Computed values

Measurements on ZnS0.5Te0.5 (alloy) find a band gap of 2.36 eV. At the r²SCAN level, Zn2STe (space group P3m1) shows a calculated band gap of 0.88 eV.
At the r²SCAN level, Na3InCl6 (space group R-3) shows a calculated band gap of 4.31 eV.
As measured, unstrained Ag3PS4 (Pmn21) has an optical gap of 2.43 eV (at room temperature, by diffuse reflectance). According to HSE06, Ag3PS4 (space group Pmn2_1) (biaxial ε∥ = -0.5%, (100) plane) has a calculated band gap of 2.34 eV.
According to HSE06, Mn5FeAl3 (space group Fmm2) has a calculated band gap of 0.00 eV.
According to HSE06, Ga2Zn (space group C2/m) has a calculated band gap of 0.00 eV.
According to LDA, Al3AsSb2 (space group Imm2) has a calculated band gap of 1.03 eV.
At the rMS-RPBEl level, Sr5LaMg2Ag4 (space group I4/mmm) shows a calculated band gap of 0.00 eV.
According to HSE06, Hf8Rh2AgAu (space group I4/mmm) (biaxial ε∥ = -3%, (110) plane) has a calculated band gap of 0.00 eV.
At the HSE06 level, Ti3Cu4Ge2 (space group P-62m) shows a calculated band gap of 0.00 eV.
At the HSE03 level, Sc4IrPd3 (space group P4/mmm) shows a calculated band gap of 0.00 eV.
According to vdW-DF-cx+SOC, MnCo7 (space group Fm-3m) has a calculated band gap of 0.00 eV.
In the lab, CoSbS (pararammelsbergite type, Pbca) shows a band gap of 0.5 eV (thermal gap, from data above 600 K, resistivity vs temperature). At the LDA (VWN) level, CoSbS (space group P2_13) shows a calculated band gap of 0.55 eV.
According to HSE06, K2NaH3F6 (space group C2/m) has a calculated band gap of 8.84 eV.
At the r2SCAN+D3(BJ) level, SrV2O6 (space group C2/m) (biaxial ε∥ = +1.6%, (010) plane) shows a calculated band gap of 2.90 eV.
At the HSE06 level, CaMg3O4 (space group Cmmm) shows a calculated band gap of 5.83 eV.
According to MS-PBEl, Ba3Rh6Zn2Cd (space group C2/m) has a calculated band gap of 0.00 eV.
According to HSE06, Rb2NaIrCl6 (space group I4/m) has a calculated band gap of 3.20 eV.
According to HSE06, Pt2SeS (space group Fmmm) (-1.5% uniaxial strain along [100]) has a calculated band gap of 1.34 eV.
At the PBE0 level, TeSe2 (space group C2/m) (-4.5% biaxial strain in the (100) plane, other dimensions held) shows a calculated band gap of 1.65 eV.
At the HSE06 level, Sc2ZnGa (space group Fm-3m) shows a calculated band gap of 0.00 eV.
At the evGW0@r2SCAN level, Sr2AgO2Br (space group R-3m) shows a calculated band gap of 4.70 eV.
According to MS-B86bl, CdRhNiIn (space group F-43m) has a calculated band gap of 0.00 eV.
According to TM, HfAg2 (space group P6/mmm) (fixed HfCu2 cell) has a calculated band gap of 0.00 eV.
At the r2SCAN+D3(BJ)-ATM level, ScSn (space group Cmcm) shows a calculated band gap of 0.00 eV.
At the HSE06 level, Au5Ni (space group P4/mmm) (fixed Pt5Ni cell) shows a calculated band gap of 0.00 eV.
At the HSE06 level, Sr2Ca2SiGeO8 (space group C2) shows a calculated band gap of 5.54 eV.
According to SCAN0, Al4P3As (space group Amm2) (-4.5% (010) biaxial strain, out-of-plane dimension fixed) has a calculated band gap of 2.43 eV.
According to r²SCAN, ZrAuGe2 (space group P4/nmm) (on the lattice of ZrCuGe2) has a calculated band gap of 0.00 eV.
At the LDA level, Na2SrPbI6 (space group R3) shows a calculated band gap of 3.24 eV.
According to HISS, SnPb2S2I2 (space group C2/m) has a calculated band gap of 1.61 eV.
At the HSE06 level, Sr2ZnO2Br2 (space group C2/m) (biaxial ε∥ = +1%, (100) plane) shows a calculated band gap of 5.07 eV.
At the HSE06 level, Cs3RbAuI2Cl (space group Pm) shows a calculated band gap of 3.94 eV.